Simulation summary

Task: estimate the PET-OMAD-S (machine-learned potential) result for MgBeGe2P4 in I-4, #82 (remark: without LO-TO splitting).
Answer: maximum zone-center phonon frequency (no LO-TO splitting) 538 cm⁻¹

Q: What does LDA give for Ag3PS4 in P-43m, #215 (remark: without LO-TO splitting)?
A: The maximum zone-center phonon frequency (no LO-TO splitting) is 463 cm⁻¹.

Q: What does r2SCAN give for HgSc4Sb4S in R3m (remark: without LO-TO splitting)?
A: The maximum zone-center phonon frequency (no LO-TO splitting) is 381 cm⁻¹.

Q: What does HSE06 give for Pb5S4Te in R-3m, #166 (biaxial ε∥ = +1%, (11-20) plane) (remark: without LO-TO splitting)?
A: The maximum zone-center phonon frequency (no LO-TO splitting) is 228 cm⁻¹.

Task: estimate the LDA result for AgGa3As2Se2 in P-4m2, #115 (remark: without LO-TO splitting).
Answer: maximum zone-center phonon frequency (no LO-TO splitting) 281 cm⁻¹

Task: estimate the PBEsol result for Al2SSe2 in Imm2, #44 (at the lattice parameters of Ga2SSe2) (remark: without LO-TO splitting).
Answer: maximum zone-center phonon frequency (no LO-TO splitting) 479 cm⁻¹

Q: What does r2SCAN give for In3Ga3PAs5 in Pmm2, #25 (remark: without LO-TO splitting)?
A: The maximum zone-center phonon frequency (no LO-TO splitting) is 329 cm⁻¹.

Task: estimate the r2SCAN result for Mg4P2O in I4/mmm, #139 (remark: without LO-TO splitting).
Answer: maximum zone-center phonon frequency (no LO-TO splitting) 579 cm⁻¹

Q: What does BEEF-vdW give for SrAgO2 in P4/mmm (+0.8% uniaxial strain along [001]) (remark: without LO-TO splitting)?
A: The maximum zone-center phonon frequency (no LO-TO splitting) is 513 cm⁻¹.

Q: What does r2SCAN give for dhcp Pd (remark: without LO-TO splitting)?
A: The maximum zone-center phonon frequency (no LO-TO splitting) is 220 cm⁻¹.

Task: estimate the optPBE-vdW result for Pb3SnS2Se2 in Cmmm, #65 (under 2 GPa) (remark: without LO-TO splitting).
Answer: maximum zone-center phonon frequency (no LO-TO splitting) 218 cm⁻¹

Task: estimate the PET-MAD-S 1.6 (machine-learned potential) result for CaRu2Ga3 in P6/mmm (remark: without LO-TO splitting).
Answer: maximum zone-center phonon frequency (no LO-TO splitting) 276 cm⁻¹

Q: What does PBEsol give for NiAuTe in F-43m, #216 (at the lattice parameters of NiCuTe) (remark: without LO-TO splitting)?
A: The maximum zone-center phonon frequency (no LO-TO splitting) is 251 cm⁻¹.

Task: estimate the PET-MAD-S 1.6 (machine-learned potential) result for LiHfRhSi in F-43m (remark: without LO-TO splitting).
Answer: maximum zone-center phonon frequency (no LO-TO splitting) 402 cm⁻¹

In experiments on unstrained PbS (Fm-3m), the highest zone-centre phonon is 65 cm⁻¹ (at 300 K).
Task: estimate the PET-OMAD-S (machine-learned potential) result for galena (PbS) in Fm-3m, #225 (biaxial ε∥ = -1%, (111) plane) (remark: without LO-TO splitting).
Answer: maximum zone-center phonon frequency (no LO-TO splitting) 79 cm⁻¹

Task: estimate the PBEsol result for Rb2ZrClI3Br2 in Cm, #8 (under uniaxial strain of +1% in the [001] direction) (remark: without LO-TO splitting).
Answer: maximum zone-center phonon frequency (no LO-TO splitting) 297 cm⁻¹

When unstrained ZnS (F-43m) is measured, the highest zone-centre phonon is 277 cm⁻¹ (Raman scattering at room temperature).
Q: What does Stillinger-Weber (force field) give for ZnS in P3m1, #156 (under biaxial strain of +2% in the (10-10) plane, other dimensions fixed) (remark: without LO-TO splitting)?
A: The maximum zone-center phonon frequency (no LO-TO splitting) is 457 cm⁻¹.

In experiments on unstrained NiS2 (Pa-3), the highest zone-centre phonon is 490 cm⁻¹ (Raman).
Q: What does r2SCAN+rVV10 give for NiS2 in P-3m1, #164 (at the lattice parameters of NiSe2) (remark: without LO-TO splitting)?
A: The maximum zone-center phonon frequency (no LO-TO splitting) is 332 cm⁻¹.

Q: What does HSE06 give for CaF2-type NiSi2 (biaxial ε∥ = +2.4%, (111) plane) (remark: without LO-TO splitting)?
A: The maximum zone-center phonon frequency (no LO-TO splitting) is 336 cm⁻¹.

Task: estimate the PBEsol result for MgCd2Hg2Se5 in I-4m2 (-3.6% uniaxial strain along [110]) (remark: without LO-TO splitting).
Answer: maximum zone-center phonon frequency (no LO-TO splitting) 295 cm⁻¹

Q: What does MACE-MPA-0 (machine-learned potential) give for YbHgSn in P63mc, #186 (under biaxial strain of +2% in the (0001) plane, other dimensions fixed) (remark: without LO-TO splitting)?
A: The maximum zone-center phonon frequency (no LO-TO splitting) is 117 cm⁻¹.

Q: What does PET-OMat-S (machine-learned potential) give for Ga5PAsSb3 in R3m, #160 (remark: without LO-TO splitting)?
A: The maximum zone-center phonon frequency (no LO-TO splitting) is 328 cm⁻¹.

Task: estimate the PET-MAD-S 1.6 (machine-learned potential) result for In3GaP2As2 in Amm2, #38 (+1.12% shear, axes [100] and [010]) (remark: without LO-TO splitting).
Answer: maximum zone-center phonon frequency (no LO-TO splitting) 320 cm⁻¹

Q: What does r2SCAN give for ZnNbF6 in P312, #149 (under biaxial strain of +2.4% in the (0001) plane, other dimensions fixed) (remark: without LO-TO splitting)?
A: The maximum zone-center phonon frequency (no LO-TO splitting) is 607 cm⁻¹.